Calculated properties

antifluorite Li2S (space group Fm-3m, no. 225) by DFT (PBEsol) (remark: doubtful) -> mean atomic volume 15.1 Å3/atom [experiment: volume = 15.62 Å³/atom (diffraction)]
NbP (space group P-6m2) by DFT (PBEsol) -> mean atomic volume 15.6 Å3/atom
ZnSiN2 (space group P3m1, no. 156) by PBEsol+U -> mean atomic volume 10.2 Å3/atom
MgTe (space group Cmc2_1, no. 36) by DFT (PBEsol) (remark: doubtful) -> mean atomic volume 33.4 Å3/atom [experiment: MgTe (P63mc): volume = 32.42 Å³/atom (diffraction)]